Computed values

S5 Se1 Ti3 (Cm, No. 8) by rVV10 → mean atomic volume 20.1 Å^3/atom
Al4 In2 N5 P1 (P3m1, No. 156) by HSE06 → D(E) averaged from about 0.4 eV below to about 0.4 eV above E<sub>F</sub> 0.032 states/eV per atom, G<sub>H</sub> 66.92 GPa, VRH Young's modulus 175.3 GPa, C<sub>11</sub> 243.3 GPa, C<sub>12</sub> 99.95 GPa, C<sub>13</sub> 101.0 GPa
Mn5 Mo1 (C2/m, No. 12) by PBEsol → mean atomic volume 11.5 Å^3/atom
Nb5MoCN5 (P3m1) by HSE06 → D(E) averaged from about 0.4 eV below to about 0.4 eV above E<sub>F</sub> 0.192 states/eV per atom
Cu1 W7 (C2/m, No. 12) by r²SCAN+SOC → ΔE<sub>f</sub> 0.19 eV atom⁻¹
6H-SiC, (10-10) biaxial strain, ε = -0.5% by r2SCAN → mean atomic volume 10.2 Å^3/atom; vs experimental value: unstrained SiC (6-layer polytype, P63mc): volume 10.36 Å³/atom (diffraction)
C8 La1 (P6/mmm, No. 191) by r2SCAN → mean atomic volume 11.3 Å^3/atom
Al1 Pd4 Zn1 Zr2 (P-3m1, No. 164) by LDA → D(E) averaged from about 0.2 eV below to about 0.2 eV above E<sub>F</sub> 0.644 states/eV per atom